DFT results

We ran GW (G₀W₀@PBE) on cubic lithium sulfide (5 GPa) and found that its calculated smallest direct gap is 6.612 eV.
We ran GLLB-SC on potassium selenide in Fm3̄m (same cell size and shape as K₂Te) and found that its calculated smallest direct gap is 5.269 eV.
We ran GGA-PBE on ordered In₀.₅Al₀.₅N in P3m1 (under biaxial strain of +0.8% in the (0001) plane) and found that its calculated smallest direct gap is 0.910 eV. Measurements on In0.5Al0.5N (alloy, wurtzite, P63mc) find an optical gap of 2.56 eV (film, sputtered on sapphire, degenerate n-type 10^20-10^21 cm-3, Burstein-Moss shifted).
We ran HSE06@PBE on scheelite-type PbWO4 in I41/a and found that its calculated smallest direct gap is 4.500 eV. Experiment gives it a band gap of 3.9 eV (scheelite).
When In2AlN3 in P-3m1 is calculated with HSE03, the calculated smallest direct gap is 2.109 eV.
We ran HSE on N₂ScY in P4/nmm and found that its calculated smallest direct gap is 1.029 eV.
We ran PBE0 on B2 cesium bromide and found that its calculated smallest direct gap is 6.421 eV. When it is measured, the band gap is 7.3 eV (CsCl type, mostly low-temperature values).
We ran revPBE on rock-salt strontium selenide in Fm3̄m (-2.4% uniaxial deformation along [110]) and found that its calculated smallest direct gap is 2.804 eV. Experimentally, unstrained SrSe (Fm-3m) has a smallest direct gap of 4.47 eV (single crystal, optical spectra).
When AlSb in F-43m (+1.5% uniaxial strain along [001]) is calculated with GGA-PBE, the calculated smallest direct gap is 1.239 eV. As measured, unstrained AlSb (zincblende, F-43m) has a smallest direct gap of 2.3 eV (0 K, at zone centre).
We ran r2SCAN+rVV10 on CaAl2Si2-type As₂BaMg₂ in P3̄m1 and found that its calculated smallest direct gap is 2.019 eV.
We ran HSE06@PBE on zinc oxide in F4̄3m (+2.4% uniaxial deformation along [110]) and found that its calculated smallest direct gap is 2.390 eV. When unstrained ZnO (zinc blende, F-43m) is measured, the band gap is 3.27 eV.
We ran GGA-PBEsol on Cs2AgBiBr6 in Fm-3m (at 1.5 GPa) and found that its calculated smallest direct gap is 2.213 eV. When Cs2AgBiBr6 (Fm-3m) is measured, the smallest direct gap is 2.5 eV (film, optical absorption).
When GaAlN2 in R3m is calculated with r²SCAN, the calculated smallest direct gap is 3.202 eV.
When Be₂N₂Sr in I4/mcm is calculated with DFT-LDA, the calculated smallest direct gap is 2.046 eV.
We ran HSE on double perovskite Cs₂F₆InNa and found that its calculated smallest direct gap is 7.848 eV.
We ran r²SCAN on potassium tetrabromopalladate(II) in P4/mmm (+1% uniaxial deformation along [001]) and found that its calculated smallest direct gap is 1.443 eV. Experiment gives unstrained K2PdBr4 (P4/mmm) an optical gap of 1.82 eV (single crystal, 8 K, optical absorption).
We ran PBE0 on zinc-blende mercury selenide (8 GPa) (remark: doubtful: the k-mesh, or the interpolation on it, may be too coarse) and found that its calculated smallest direct gap is 0.559 eV. Experiment gives HgSe (F-43m) at ambient pressure a band gap of 0.0 eV (zero-gap material).
We ran GGA-PBEsol on GaBr3 in R-3c and found that its calculated smallest direct gap is 0.775 eV.
When CsTe₂Y in R3̄m is calculated with LDA (VWN), the calculated smallest direct gap is 1.764 eV.
We ran DFT-LDA on ordered GaSb₀.₂₅As₀.₇₅ in P4̄3m (remark: doubtful: the gap is so narrow that the bands may be crossed or inverted) and found that its calculated smallest direct gap is 0.016 eV. Experimentally, GaSb0.25As0.75 (alloy, F-43m) has a band gap of 1.08 eV (film, 300 K, photoemission).
When ordered Mg₀.₅Hg₀.₅S in P4̄m2 is calculated with GW (G₀W₀@PBE), the calculated smallest direct gap is 1.960 eV.
When zinc-blende beryllium selenide is calculated with GW (G₀W₀@PBE), the calculated smallest direct gap is 5.724 eV. As measured, BeSe (F-43m) has a smallest direct gap of 5.5 eV (zincblende, direct gap at zone centre).
When zinc-blende cadmium telluride in F4̄3m (under biaxial strain of +1% in the (001) plane) is calculated with B3LYP, the calculated smallest direct gap is 1.778 eV. In experiments on unstrained CdTe (zincblende, F-43m), the band gap is 1.43 eV (298 K).
When calcium iodide in Pnnm is calculated with GW (G₀W₀@PBE), the calculated smallest direct gap is 5.521 eV.